LaH$_{2}$I (space group P$\bar{3}$m1), point defect $\mathrm{Y_{La}}$, 12.5% Y substitution by rVV10 -> theoretical largest gap near E$_{F}$ 2.070 eV, theoretical energy of the lowest unoccupied state relative to the highest occupied state 2.070 eV
potassium cadmium phosphide (KCd$_{4}$P$_{3}$) (space group R$\bar{3}$m), point defect $\mathrm{Ga_{Cd}}$ (3-fold site), substitution level 1/16 by hybrid DFT (HSE06) (remark: doubtful: the k-mesh, or the interpolation on it, may be too coarse) -> theoretical largest gap near E$_{F}$ 0.611 eV
CuAu-ordered InCuS$_{2}$, point defect $\mathrm{Ge_{In}}$, substitution level 1/8 by PBE0 -> theoretical largest gap near E$_{F}$ 0.783 eV, theoretical energy of the lowest unoccupied state relative to the highest occupied state 0.783 eV, total spin moment per cell 1 μ_B, maximum atom-resolved spin moment 0.153 μ_B; vs experiment: undoped InCuS2 (chalcopyrite, I-42d): band gap = 1.53 eV
α-V2O5 (space group Pmmn) by RS-DDH -> theoretical largest gap near E$_{F}$ 3.742 eV, theoretical energy of the lowest unoccupied state relative to the highest occupied state 3.742 eV; vs experiment: band gap = 2.3 eV
MoWSe$_{3}$Te (space group P$\bar{6}$m2), point defect $\mathrm{As_{Se}}$ (site 2 of 3), substitution level 1/18 by hybrid DFT (HSE06) -> theoretical largest gap near E$_{F}$ 0.569 eV, theoretical energy of the lowest unoccupied state relative to the highest occupied state 0.000 eV
MgCaSrPAs (space group Cmc2$_{1}$), point defect $\mathrm{Si_{P}}$, substitution level 1/6 by hybrid DFT (HSE06) -> theoretical largest gap near E$_{F}$ 0.898 eV, theoretical energy of the lowest unoccupied state relative to the highest occupied state 0.519 eV, total spin moment per cell 1 μ_B, maximum atom-resolved spin moment 0.328 μ_B
rubidium potassium arsenide (Rb$_{2}$KAs) (space group P6$_{3}$/mmc) by HSE12 -> theoretical largest gap near E$_{F}$ 0.675 eV, theoretical energy of the lowest unoccupied state relative to the highest occupied state 0.675 eV
AlAg$_{2}$AsS$_{4}$ (space group P1) by PBE0-1/3 -> theoretical largest gap near E$_{F}$ 3.554 eV, theoretical energy of the lowest unoccupied state relative to the highest occupied state 3.554 eV
alpha-quartz GeO$_{2}$ (space group P3$_{1}$21), point defect $\mathrm{Te_{Ge}}$, substitution level 1/9 by hybrid DFT (HSE06) -> theoretical largest gap near E$_{F}$ 4.561 eV, theoretical energy of the lowest unoccupied state relative to the highest occupied state 4.561 eV; vs experiment: undoped GeO2 (hexagonal, quartz type, P3121): band gap = 6.6 eV
PbTe (space group Cmcm) by DFT (r2SCAN) -> theoretical largest gap near E$_{F}$ 0.267 eV, theoretical energy of the lowest unoccupied state relative to the highest occupied state 0.267 eV; vs experiment: PbTe (cubic, Fm-3m): band gap = 0.31 eV (298 K)
barium copper tin selenide (BaCu$_{2}$SnSe$_{4}$) (space group Ama2) by hybrid DFT (HSE06) -> theoretical largest gap near E$_{F}$ 1.541 eV, theoretical energy of the lowest unoccupied state relative to the highest occupied state 1.541 eV; vs experiment: band gap = 1.72 eV (powder)
fergusonite NbYO$_{4}$, vanadium-on-Nb substitution, substitution level 1/4 by DSH -> theoretical largest gap near E$_{F}$ 6.021 eV, theoretical energy of the lowest unoccupied state relative to the highest occupied state 6.021 eV; vs experiment: undoped NbYO4 (C2/c): band gap = 4.1 eV
Pb$_{2}$STe (space group P1) by hybrid DFT (HSE06) -> theoretical largest gap near E$_{F}$ 0.920 eV, theoretical energy of the lowest unoccupied state relative to the highest occupied state 0.920 eV
magnesium cadmium zinc oxide (Mg$_{2}$CdZn$_{5}$O$_{8}$) (space group R3m), neutral point defect $\mathrm{Cd_{i}}$, simulation box of 48 atoms by RS-DDH -> theoretical largest gap near E$_{F}$ 2.182 eV, theoretical energy of the lowest unoccupied state relative to the highest occupied state 2.182 eV
Rb2LiVS4 (space group Fddd) by DD-r²SCANH -> theoretical largest gap near E$_{F}$ 3.641 eV, theoretical energy of the lowest unoccupied state relative to the highest occupied state 3.641 eV
MgSc6SnN8 (space group P-42m) by GW (G₀W₀@r²SCAN) -> theoretical largest gap near E$_{F}$ 2.951 eV, theoretical energy of the lowest unoccupied state relative to the highest occupied state 2.951 eV
ScIn2AlO6 (space group R3), neutral In-on-Al antisite, 40-atom cell by DFT (LDA) -> theoretical largest gap near E$_{F}$ 2.635 eV, theoretical energy of the lowest unoccupied state relative to the highest occupied state 2.635 eV
cadmium mercury zinc selenide (Cd$_{3}$Hg$_{2}$ZnSe$_{6}$) (space group Pm), point defect $\mathrm{I_{Se}}$ (site 5 of 6), substitution level 1/12 by hybrid DFT (HSE06) -> theoretical largest gap near E$_{F}$ 0.798 eV, theoretical energy of the lowest unoccupied state relative to the highest occupied state 0.000 eV
magnesium tin oxide (Mg$_{3}$Sn$_{5}$O$_{8}$) (space group P4mm), point defect $\mathrm{Ge_{Sn}}$ (site 1 of 4), substitution level 1/10 by PBEsol0 -> theoretical largest gap near E$_{F}$ 2.416 eV, theoretical energy of the lowest unoccupied state relative to the highest occupied state 2.416 eV
magnesium yttrium chromium sulfide (Mg$_{2}$Y$_{3}$CrS$_{8}$) (space group R$\bar{3}$m) by HSEsol -> theoretical largest gap near E$_{F}$ 1.943 eV, theoretical energy of the lowest unoccupied state relative to the highest occupied state 1.943 eV, maximum atom-resolved spin moment 3.067 μ_B
radium zirconium tin oxide (Ra$_{2}$ZrSnO$_{6}$) (space group Fm$\bar{3}$m), point defect $\mathrm{Rb_{Ra}}$, substitution level 1/8 by hybrid DFT (HSE06) -> theoretical largest gap near E$_{F}$ 4.806 eV, maximum atom-resolved spin moment 0.044 μ_B
zinc indium aluminum selenide (Zn$_{3}$InAlSe$_{6}$) (space group R3), point defect $\mathrm{Cl_{Se}}$ (next to 1 In and 3 Zn), substitution level 1/18 by hybrid DFT (HSE06) -> theoretical largest gap near E$_{F}$ 1.376 eV, theoretical energy of the lowest unoccupied state relative to the highest occupied state 0.434 eV, total spin moment per cell 1 μ_B, maximum atom-resolved spin moment 0.251 μ_B
potassium sodium gold antimonide (K$_{3}$NaAu$_{2}$Sb$_{2}$) (space group Pm), point defect $\mathrm{Hg_{Au}}$, substitution level 1/8 by DFT (r2SCAN) -> theoretical largest gap near E$_{F}$ 0.520 eV, theoretical energy of the lowest unoccupied state relative to the highest occupied state 0.000 eV
ZnCu$_{2}$SiS$_{4}$ (space group Pmn2$_{1}$) by r²SCANh -> theoretical largest gap near E$_{F}$ 2.526 eV, theoretical energy of the lowest unoccupied state relative to the highest occupied state 2.526 eV; vs experiment: band gap = 3.04 eV (orthorhombic, wurtzite-derived)
Ga3NP2 (space group Imm2), Se substituting for P, 1 in 10 by DFT (r2SCAN) -> theoretical largest gap near E$_{F}$ 0.696 eV, theoretical energy of the lowest unoccupied state relative to the highest occupied state 0.000 eV
potassium osmium fluoride (KOsF$_{6}$) (space group R$\bar{3}$) by BEEF-vdW -> theoretical largest gap near E$_{F}$ 1.467 eV, theoretical energy of the lowest unoccupied state relative to the highest occupied state 1.467 eV
Sr$_{6}$GeO$_{8}$ (space group Fm$\bar{3}$m) by DFT (PBEsol) -> theoretical largest gap near E$_{F}$ 1.728 eV, theoretical energy of the lowest unoccupied state relative to the highest occupied state 1.728 eV
Cd2HgS2Te (space group I-4m2) by r²SCAN+D3(BJ)-ATM -> theoretical largest gap near E$_{F}$ 0.557 eV, theoretical energy of the lowest unoccupied state relative to the highest occupied state 0.557 eV
zinc aluminum tin nitride (ZnAl$_{6}$SnN$_{8}$) (space group P$\bar{4}$2m), point defect $\mathrm{Ga_{Al}}$ (site 3 of 3), substitution level 1/12 by rVV10 -> theoretical largest gap near E$_{F}$ 1.800 eV, theoretical energy of the lowest unoccupied state relative to the highest occupied state 1.800 eV
MgIn2HfO6 (space group R3), Si substituting for In (site 1 of 2), 1 in 8 by r²SCAN+SOC -> theoretical largest gap near E$_{F}$ 3.111 eV, theoretical energy of the lowest unoccupied state relative to the highest occupied state 0.000 eV
lithium scandium titanium oxide (LiScTi$_{2}$O$_{6}$) (space group Pmc2$_{1}$) by DD-r²SCANH -> theoretical largest gap near E$_{F}$ 5.459 eV, theoretical energy of the lowest unoccupied state relative to the highest occupied state 5.459 eV
orthorhombic BeSiN$_{2}$ (space group Pna2$_{1}$), point defect $\mathrm{Se_{Be}}$, 25% Se substitution by mTASK -> theoretical largest gap near E$_{F}$ 2.223 eV, theoretical energy of the lowest unoccupied state relative to the highest occupied state 2.223 eV